EAM (force field) predicts that Cu2Ni2Co (space group I4/mmm, tetragonal) has a G_VRH of 68.22 GPa, a VRH Young's modulus of 176.5 GPa, a second-order elastic constant C11 of 263.0 GPa, a second-order elastic constant C12 of 55.12 GPa, a second-order elastic constant C13 of 115.8 GPa and a second-order elastic constant C33 of 183.4 GPa. PET-OMat-S (machine-learned potential) predicts that Ni3In2Sb2 (space group C2/m) has a G_VRH of 40.66 GPa, a VRH Young's modulus of 106.3 GPa, an isotropic Poisson ratio (VRH) of 0.307, a longitudinal wave speed cL in a polycrystal of 4.159 km s⁻¹, a transverse wave speed cT in a polycrystalline solid of 2.194 km s⁻¹ and an elastic Debye temperature θD of 277.4 K. PET-OMat-S+D3(BJ) (machine-learned potential) predicts that In3Al5P2As2Sb4 (space group Cm, monoclinic) has a G_VRH of 27.93 GPa, a VRH Young's modulus of 72.20 GPa, a highest Gamma-point phonon wavenumber of the calculated cell of 379.7 cm-1 and an energy relative to the composition-weighted average of In4PAsSb2 and Al4PAsSb2 in their Pm forms of 23.11 meV per atom. PET-MAD-S 1.6 (machine-learned potential) gives GaB2Al3N6 (space group P31m, trigonal) a G_VRH of 151.1 GPa, a VRH Young's modulus of 377.3 GPa, a highest Gamma-point phonon wavenumber of the calculated cell of 947.2 cm-1, an energy relative to the composition-weighted average of GaAlN2 and BAlN2 in their P3m1 forms of -39.24 meV per atom, an isotropic Poisson ratio (VRH) of 0.248 and a hardness (Vickers, empirical estimate) of 22.82 GPa. PET-OMAD-S (machine-learned potential) predicts that Mg6SiSnGe (space group Imm2) has a G_VRH of 31.75 GPa, a VRH Young's modulus of 77.86 GPa, a highest Gamma-point phonon wavenumber of the calculated cell of 293.1 cm-1, an energy relative to the composition-weighted average of Mg6SiGe2 and Mg6SiSn2 in their Immm forms of 6.580 meV per atom, an isotropic Poisson ratio (VRH) of 0.226 and a longitudinal wave speed cL in a polycrystal of 5.488 km s⁻¹. SevenNet-l3i5 (machine-learned potential) gives IrTiO4 (space group Cmmm, orthorhombic) a G_VRH of 77.47 GPa, a VRH Young's modulus of 209.2 GPa and an isotropic Poisson ratio (VRH) of 0.350. PET-OMAD-S (machine-learned potential) gives Ca3Hf3Sn2C2 (space group P-4m2) a G_VRH of 63.15 GPa, a VRH Young's modulus of 153.4 GPa, a second-order elastic constant C11 of 186.9 GPa, a second-order elastic constant C12 of 43.80 GPa, a second-order elastic constant C13 of 39.58 GPa and a second-order elastic constant C33 of 186.5 GPa. MACE-MPA-0+D3(BJ) (machine-learned potential) gives Hf3Se5S (space group P31m) a G_VRH of 27.47 GPa, a VRH Young's modulus of 65.53 GPa, a second-order elastic constant C11 of 120.5 GPa, a second-order elastic constant C12 of 16.53 GPa, a second-order elastic constant C13 of 8.96 GPa and a second-order elastic constant C33 of 45.40 GPa. GFN1-xTB (tight binding) predicts that Al4AsP3 (space group P-43m, cubic) has a G_VRH of 35.77 GPa, a VRH Young's modulus of 91.63 GPa, a highest Gamma-point phonon wavenumber of the calculated cell of 379.9 cm-1, an energy relative to the composition-weighted average of AlAs and AlP in their F-43m forms of -21.68 meV per atom, an isotropic Poisson ratio (VRH) of 0.281 and a hardness (Vickers, empirical estimate) of 5.401 GPa. When InP (F-43m) is measured, the shear modulus is 33 GPa, the Young's modulus is 89 GPa, the C11 is 102.2 GPa (zinc-blende, single crystal, 298 K, average of three measurements, ultrasound velocity), the C12 is 57.6 GPa (cubic ZnS structure), the C44 is 45.6 GPa and the Poisson's ratio is 0.37 (zincblende, single crystal, 300 K, stress and strain within (111) plane, derived from measured elastic constants, ultrasound velocity). DFT (PBEsol) predicts that zinc blende InP has a G_VRH of 31.99 GPa, a VRH Young's modulus of 82.64 GPa, a second-order elastic constant C11 of 93.25 GPa, a second-order elastic constant C12 of 52.50 GPa, a second-order elastic constant C44 of 43.30 GPa and an isotropic Poisson ratio (VRH) of 0.292. PET-OMAD-S+D3(BJ) (machine-learned potential) gives YScInN3 (space group P3m1) a G_VRH of 106.6 GPa, a VRH Young's modulus of 268.7 GPa, a second-order elastic constant C11 of 352.9 GPa, a second-order elastic constant C12 of 114.7 GPa, a second-order elastic constant C13 of 102.7 GPa and a second-order elastic constant C33 of 334.3 GPa. PET-MAD-S 1.6 (machine-learned potential) predicts that CsSrF3 (space group Pm-3m) has a G_VRH of 21.92 GPa, a VRH Young's modulus of 56.35 GPa, a second-order elastic constant C11 of 99.30 GPa, a second-order elastic constant C12 of 16.06 GPa, a second-order elastic constant C44 of 13.84 GPa and an isotropic Poisson ratio (VRH) of 0.286. MACE-MPA-0 (machine-learned potential) predicts that AuK2RbO (space group P4/mmm, tetragonal) has a G_VRH of 10.45 GPa, a VRH Young's modulus of 25.78 GPa, a highest Gamma-point phonon wavenumber of the calculated cell of 199.4 cm-1, an isotropic Poisson ratio (VRH) of 0.234, a longitudinal wave speed cL in a polycrystal of 2.728 km s⁻¹ and a transverse wave speed cT in a polycrystalline solid of 1.607 km s⁻¹. PET-OMAD-S (machine-learned potential) gives AlGaIn4As5P (space group Cm, monoclinic) a G_VRH of 28.93 GPa, a VRH Young's modulus of 74.71 GPa, a highest Gamma-point phonon wavenumber of the calculated cell of 331.8 cm-1, an energy relative to the composition-weighted average of In4GaAlAs6 and In4GaAlP6 in their Cm forms of 3.601 meV per atom, an isotropic Poisson ratio (VRH) of 0.291 and a hardness (Vickers, empirical estimate) of 4.368 GPa. PET-OMat-S (machine-learned potential) predicts that Ga2InP2As (space group Imm2, orthorhombic) has a G_VRH of 37.71 GPa, a VRH Young's modulus of 94.49 GPa, an isotropic Poisson ratio (VRH) of 0.253, a hardness (Vickers, empirical estimate) of 5.695 GPa, a longitudinal wave speed cL in a polycrystal of 4.978 km s⁻¹ and a transverse wave speed cT in a polycrystalline solid of 2.863 km s⁻¹. PET-MAD-S 1.6 (machine-learned potential) predicts that SnSi5Ge5C (space group Pm) has a G_VRH of 47.87 GPa, a VRH Young's modulus of 120.1 GPa, a highest Gamma-point phonon wavenumber of the calculated cell of 608.6 cm-1 and an energy relative to the composition-weighted average of SnSi5Ge6 and SnSi5C6 in their Pm forms of 198.9 meV per atom.